Calculations on RbAsH2 (No. 8) (in the CsAsH2 lattice) with DFT-PBEsol yield a theoretical band gap of 1.2 eV.
Calculations on MoCu2Ni (P4/mmm) with SOGGA yield an energy of formation of 0.4 eV/atom.
With rVV10, we obtain for black P (Cmce) (+4.5% shear strain between [100] and [001]) (remark: without LO-TO splitting) a top optical phonon of 456 cm-1. Experimentally, unstrained P (orthorhombic A17 black phosphorus, Cmce) has a highest zone-centre phonon of 467 cm⁻¹ (Raman).
With DFT-r2SCAN, we obtain for K2HgSnSe4 (No. 121) (under 2 GPa) a change in volume of -7.138 %.
With rVV10, we obtain for palladium diselenide (No. 14) (under biaxial strain of +2% in the (001) plane, other dimensions fixed) a lowest optical phonon at the zone centre (negative if imaginary) of 62.41 cm⁻¹.
Calculations on ordered Al0.25Ga0.75S (No. 5) with DFT (LDA) yield a hole mass (harmonic mean over directions) of 0.501 m_e.
Calculations on ordered Mo0.5W0.5TiSi2 (No. 25) with MS-PBEl yield a density of states within about 0.2 eV of the Fermi level of 0.438 states/eV per atom.
Calculations on Au2Tl2I3Br5 (P1) with rVV10 yield a bulk modulus of 17 GPa.